Task: estimate the CHGNet 0.3.0 (machine-learned potential) result for Co₄CdMgO₈ (space group F-43m, no. 216) ((110) biaxial strain, ε = +0.75%).
Answer: volume 10.5 Å³ per atom

Q: What does DFT (PBE) give for CrW3C2N2 (space group Fmm2) (+1.2% biaxial strain in the (001) plane)?
A: The volume is 10.0 Å³ per atom.

Task: estimate the DFT (PBEsol) result for Li3Ag3Sn2 (space group Pmm2) (+2% biaxial strain in the (001) plane).
Answer: volume 17.8 Å³ per atom

Task: estimate the PET-OMAD-S (machine-learned potential) result for Cd₃Sb₂ (space group Pn-3m, no. 224).
Answer: volume 30.0 Å³ per atom

Q: What does PET-OMat-S (machine-learned potential) give for antifluorite SnMg₂ (under 1.5 GPa pressure)?
A: The volume is 25.4 Å³ per atom.
When SnMg2 (Fm-3m) at ambient pressure is measured, the volume is 25.73 Å³/atom (diffraction).

Q: What does DFT (PBEsol) give for cubic perovskite TiBaO₃ (uniaxial strain ε = +1.5% along [001])?
A: The volume is 12.7 Å³ per atom.
In experiments on unstrained TiBaO3 (Pm-3m), the volume is 12.89 Å³/atom (diffraction).

Task: estimate the rVV10 result for WMoTe₄ (space group P-6m2, no. 187).
Answer: volume 26.6 Å³ per atom

Task: estimate the DFT-LDA result for Pt3Cd3ZnSn (space group Pmm2).
Answer: volume 16.9 Å³ per atom

Q: What does rigid-ion Morse (force field) give for ZrAl₂SrO₆ (space group R32, no. 155)?
A: The volume is 10.4 Å³ per atom.

Task: estimate the SevenNet-0 (machine-learned potential) result for CdZnO2 (space group P-4m2).
Answer: volume 14.6 Å³ per atom

Task: estimate the DFT-LDA result for NiV₂ (space group Fm-3m, no. 225) (under 6 GPa pressure).
Answer: volume 13.2 Å³ per atom

Q: What does DFT-LDA give for InSe (space group Pnnm, no. 58) (initial symmetry Pnnm)?
A: The volume is 24.7 Å³ per atom.